Rh2BaP2 [No. 139]
functional: r2SCAN meta-GGA
solar absorptivity of a planar surface: 53 %
localised surface plasmon Q factor (−ε_1/ε_2) for 633 nm light: 0.00
optical reflectance for 633 nm light: 39 %
visible light transmittance of a film 10 nm thick: 42 %
reflectivity difference ΔR between polarisations at λ = 633 nm: 0 points
⟨ε_2^inter⟩ (λ = 800–2500 nm): 15.0

ScHSe [P-6m2]
functional: HSE06 hybrid DFT
calculated smallest direct gap: 1.47 eV

alpha-MoB2
functional: r2SCAN meta-GGA
energy width of the hyperbolic regime: 0.00 eV
C*_ab: 5
perceptual lightness L*: 90
CIELAB a*: -2
yellowness (b*): 5
lowest plasma energy E_p over electric-field directions: 8.06 eV

Mg4NF5 [Cmmm]
functional: HSE06 hybrid DFT
calculated smallest direct gap: 5.55 eV

monoclinic Ga2S3 [No. 9]
functional: r2SCAN meta-GGA
cell volume per atom: 22.0 Å3/atom
expt.: volume = 21.34 Å³/atom (294 K, diffraction)

ZrCO3F2 [No. 35]
functional: HSE06 hybrid DFT
calculated electronic band gap: 5.19 eV

RuTc2C [No. 164]
functional: r2SCAN meta-GGA
Allen–Dynes logarithmic average frequency: 24.8 meV
intrinsic London penetration depth calculated with r²SCAN: 41 nm
coherence length ξ of the defect-free superconductor calculated with the r2SCAN functional: 247 nm
relative spread of the superconducting gap Δ_k across the Fermi surface in r2SCAN: 62 %
r2SCAN product λ⟨ω²⟩ of EPC constant and mean square phonon frequency: 525 meV²

TaRb3O4 [No. 160]
functional: r2SCAN meta-GGA
calculated smallest direct gap: 4.47 eV

Na3NO4 [No. 8]
functional: r2SCAN meta-GGA
total magnetic moment per atom: 0.00 μB per atom

Cu2SmGe2 [No. 139]
functional: r2SCAN meta-GGA
remark: 4f moments left out
total magnetic moment per atom: 0.00 μB per atom

Rb3WO3F3 [R3]
functional: r2SCAN meta-GGA
mass density: 4.76 g/cc
E_compound − E_competing phases: -39 meV per atom
cohesion energy: 4.88 eV per atom

Ba2AsCl [No. 166]
functional: r²SCAN+rVV10
mass density: 4.41 g/cc
E_compound − E_competing phases: 19 meV per atom
cohesion energy: 4.22 eV per atom

BiSb [No. 107]
functional: vdW-DF-cx, for its lowest face
surface formation energy per unit area: 0.34 J/m2
electron work function: 4.33 eV

Tc2SrP2 [No. 139]
functional: DFT (PBEsol)
mass density: 6.48 g/cc
DOS(E_F): 0.89 per eV per atom

Ga5InB2O12 [No. 11]
functional: r2SCAN meta-GGA
total magnetic moment per atom: 0.00 μB per atom

IrYP [No. 109]
functional: r2SCAN meta-GGA
energy width of the hyperbolic regime: 0.00 eV
C*_ab: 4
perceptual lightness L*: 75
CIELAB a*: -3
yellowness (b*): 2
lowest plasma energy E_p over electric-field directions: 2.98 eV

Co2Fe2LiP12 [No. 12]
functional: r2SCAN meta-GGA
E_form: -0.46 eV per atom

CaRa2Br6 [No. 189]
functional: r2SCAN meta-GGA
ε_∞: 3.57

SnPbI4 [No. 10]
functional: HSE06 hybrid DFT
calculated smallest direct gap: 2.55 eV
calculated band gap including spin-orbit coupling: 1.98 eV

Au2SnSb3 [R-3]
functional: r²SCAN+rVV10
spectrally averaged (700–1350 nm) volume-normalised absorption of a small nanosphere in water: 3.2 μm² per μm³
spectrally averaged (400–700 nm) volume-normalised absorption of a small nanosphere in water: 10.4 μm² per μm³

PaSr3KO6 [No. 167]
functional: r2SCAN meta-GGA
mass density: 5.61 g/cc
E_compound − E_competing phases: 68 meV per atom
cohesion energy: 5.81 eV per atom

HfTcSb [I4/mmm]
functional: r2SCAN meta-GGA
cell volume per atom: 20.3 Å3/atom

WAcN3 [No. 161]
functional: r2SCAN meta-GGA
E_form: -1.20 eV per atom

VAlO4 [No. 9]
functional: r2SCAN meta-GGA
cell volume per atom: 20.4 Å3/atom

NiP2 [No. 148]
functional: r2SCAN meta-GGA
mass density: 4.16 g/cc
E_compound − E_competing phases: 280 meV per atom
cohesion energy: 3.96 eV per atom
expt.: NiP2 (phase not stated): density = 4.7 g/cm³ (synthesised at 65 kbar)

Sr2Ba3Ge3 [No. 1]
functional: r2SCAN meta-GGA
mass density: 4.64 g/cc
E_compound − E_competing phases: 48 meV per atom
cohesion energy: 3.30 eV per atom
DOS(E_F): 0.35 per eV per atom

Ni4NaCsAs4 [No. 123]
functional: r2SCAN meta-GGA
cell volume per atom: 19.6 Å3/atom

Cu3Al [P63/mmc]
functional: r2SCAN meta-GGA
mass density: 7.50 g/cc
cohesion energy: 4.02 eV per atom
DOS(E_F): 0.301 per eV per atom

In2Bi2Te2Se3 [No. 166]
functional: optB86b-vdW
cell volume per atom: 31.6 Å3/atom

Cu2YLi2As2 [No. 166]
functional: DFT (PBEsol)
total magnetic moment per atom: 0.00 μB per atom

NbTl3O4 [No. 44]
functional: a calculation of effective masses (r²SCAN on HSE06's structure, without spin-orbit coupling)
average effective mass of holes: 1.27 m_0
electron effective mass for density of states calculations: 2.04 m_0
m*_e along the lightest axis: 0.55 m_0
electron effective mass in the heaviest direction: 2.39 m_0
energy separation to the next conduction band at the CBM: 1.23 eV
m*_DOS,h: 2.19 m_0

Mg2PI [No. 166]
functional: r2SCAN meta-GGA
mass density: 3.34 g/cc
E_compound − E_competing phases: 28 meV per atom
cohesion energy: 2.96 eV per atom